{"compound": "NiGe (nickel germanide)", "space_group": "P63/mmc", "method": "RPBE", "density of states within about 0.2 eV of the Fermi level [states/eV per atom]": 0.467, "mean Fermi velocity [10⁵ m/s]": 6.895}
{"compound": "Pd3Bi2S2", "space_group": "R-3m", "method": "PBEsol", "volume [Å³/atom]": 20.2}
{"compound": "ordered InP0.5As0.5", "space_group": "P-4m2", "method": "r²SCAN+D4", "lowest optical phonon at the zone centre (negative if imaginary) [cm⁻¹]": 63.37}
{"compound": "ZrTa3Nb4N8", "space_group": "P3m1", "system": "at 9 GPa", "method": "r2SCAN", "lattice constant a [Å]": 2.959, "lattice constant c [Å]": 22.20, "density [g/cm³]": 11.03, "mean distance to the nearest neighbour [Å]": 2.189, "shortest distance from Nb to its first shell of neighbours [Å]": 2.160, "longest distance from Nb to its first shell of neighbours [Å]": 2.212}
{"compound": "CdZnSe2", "space_group": "R3m", "system": "+4.5% biaxial strain in the (0001) plane", "expt.": "unstrained CdZnSe2 (alloy, F-43m): band gap = 2.1 eV (experimental value quoted from Adachi's 2009 compilation)", "method": "GLLB-SC", "calculated band gap [eV]": 1.41}
{"compound": "w-boron nitride", "space_group": "P63mc", "system": "+3% uniaxial strain along [0001]", "method": "PBEsol+D3(BJ)", "mean electron effective mass [m_e]": 0.41}
{"compound": "CrSe2 (chromium diselenide)", "space_group": "P-3m1", "method": "HSE06", "net magnetic moment [μB/atom]": 0.82}
{"compound": "CoPd3GeSi3", "space_group": "Pm", "system": "-1% biaxial strain in the (001) plane", "method": "LDA", "density of states within about 0.2 eV of the Fermi level [states/eV per atom]": 0.280, "energy relative to the unstrained cell [meV/atom]": 2.222, "mean in-plane stress, positive in tension [GPa]": -2.553}
{"compound": "Hf2Nb3", "space_group": "Fmmm", "system": "-0.75% biaxial strain in the (100) plane", "method": "PBE", "volume [Å³/atom]": 19.5}
{"compound": "MnTi3O7", "space_group": "P21/m", "method": "PBE+U", "lattice constant a [Å]": 6.588, "lattice constant b [Å]": 3.678, "lattice constant c [Å]": 10.92, "β of the conventional cell [°]": 94.50}
{"compound": "ordered Ta0.5Nb0.5Ru", "space_group": "P4/mmm", "system": "-3.6% biaxial strain in the (001) plane, other dimensions held", "method": "PBE", "density of states within about 0.2 eV of the Fermi level [states/eV per atom]": 0.822, "energy relative to the unstrained cell [meV/atom]": 74.12, "mean in-plane stress, positive in tension [GPa]": -22.16}
{"compound": "clinocervantite (antimony tetroxide)", "system": "-3% uniaxial strain along [100]", "expt.": "unstrained SbO2 (Pna21): band gap = 3.26 eV (powder, UV-vis absorption at room temperature)", "method": "HSE06@PBE", "remark": "doubtful: the step to a band edge, which was taken from another method's bands, may not hold here", "calculated smallest direct gap [eV]": 3.658}
{"compound": "GeBiSb3Te7", "space_group": "P3m1", "system": "-1.5% biaxial strain in the (11-20) plane", "method": "HSE06@PBE", "remark": "doubtful: the step to a band edge, which was taken from another method's bands, may not hold here", "calculated smallest direct gap [eV]": 0.183}
{"compound": "cubic gallium nitride", "expt.": "band gap = 3.3 eV (cubic)", "method": "PBE0", "calculated smallest direct gap [eV]": 3.326}
{"compound": "GeSi13", "space_group": "R3m", "system": "+1.2% biaxial strain in the (0001) plane", "method": "PET-OMat-S (machine-learned potential)", "volume [Å³/atom]": 21.0}
{"compound": "GeTe2 (germanium ditelluride)", "space_group": "P3221", "expt.": "GeTe2 (phase not stated): optical gap = 0.81 eV (film, annealed at 120 °C, partly crystallised, Tauc plot)", "method": "HSE06", "remark": "doubtful: the step to a band edge, which was taken from another method's bands, may not hold here", "calculated band gap [eV]": 0.00}
{"compound": "HfTi2GeO8", "space_group": "Imm2", "system": "on the lattice of HfSn2GeO8", "method": "GLLB-SC", "mean electron effective mass [m_e]": 0.96}
{"compound": "KLaSn2O6", "space_group": "P4/mmm", "method": "LDA", "volume [Å³/atom]": 13.0}
{"compound": "4H-zinc sulfide", "space_group": "P63mc", "system": "+3.6% biaxial strain in the (0001) plane", "expt.": "unstrained ZnS (4H, P63mc): band gap = 3.85 eV", "method": "HSE06@PBE", "calculated smallest direct gap [eV]": 2.801}
{"compound": "ordered K0.5Rb0.5HO", "space_group": "Amm2", "system": "at 6 GPa", "method": "PBE", "volume [Å³/atom]": 13.7}
{"compound": "TaCoAl2", "space_group": "I-4m2", "method": "MACE-MPA-0 (machine-learned potential)", "lowest optical phonon at the zone centre (negative if imaginary) [cm⁻¹]": 90.11}
{"compound": "SrGaAl2As", "space_group": "P3m1", "method": "MACE-MPA-0 (machine-learned potential)", "formation energy [eV/atom]": -0.41}
{"compound": "orthorhombic LaYO3", "space_group": "Pnma", "system": "started as Pnma", "method": "r2SCAN", "calculated smallest direct gap [eV]": 5.046}
{"compound": "Pt3GeSi", "space_group": "Cmcm", "system": "-3% biaxial strain in the (001) plane", "method": "r2SCAN", "lattice constant a [Å]": 3.168, "lattice constant b [Å]": 11.94, "lattice constant c [Å]": 8.024, "density [g/cm³]": 15.02, "mean distance to the nearest neighbour [Å]": 2.481, "shortest distance from Ge to its first shell of neighbours [Å]": 2.513}
{"compound": "Ni4GeSi3", "space_group": "Pm", "system": "+1.2% biaxial strain in the (001) plane", "method": "PBEsol", "volume [Å³/atom]": 12.3}
{"compound": "HfSiC2", "space_group": "P3m1", "system": "+2.25% shear strain between [1-100] and [0001]", "method": "PBE", "lowest optical phonon at the zone centre (negative if imaginary) [cm⁻¹]": 23.30}
{"compound": "zinc-blende aluminum arsenide", "expt.": "highest zone-centre phonon = 363 cm⁻¹ (zinc blende, Raman)", "method": "r2SCAN", "remark": "without LO-TO splitting", "highest zone-center phonon frequency [cm-1]": 358}
{"compound": "Ruddlesden-Popper Sr2SnO4", "space_group": "I4/mmm", "system": "-1% biaxial strain in the (100) plane", "method": "rigid-ion Morse (force field)", "energy relative to the unstrained cell [meV/atom]": 2.300, "mean in-plane stress, positive in tension [GPa]": -2.505}
{"compound": "Ti2Nb3VN6", "space_group": "P3m1", "method": "PBEsol", "volume [Å³/atom]": 9.8}
{"compound": "CoNi2Fe3", "space_group": "P3m1", "method": "EAM (force field)", "remark": "without LO-TO splitting", "highest zone-center phonon frequency [cm-1]": 291}
{"compound": "TiGeO4", "space_group": "Cmmm", "system": "at 7.5 GPa", "method": "PBEsol", "remark": "doubtful", "static dielectric constant": 44.1}
{"compound": "Cs2SnBr3I3", "space_group": "R3m", "system": "+2% biaxial strain in the (11-20) plane, other dimensions held", "method": "PBEsol", "mean electron effective mass [m_e]": 0.25}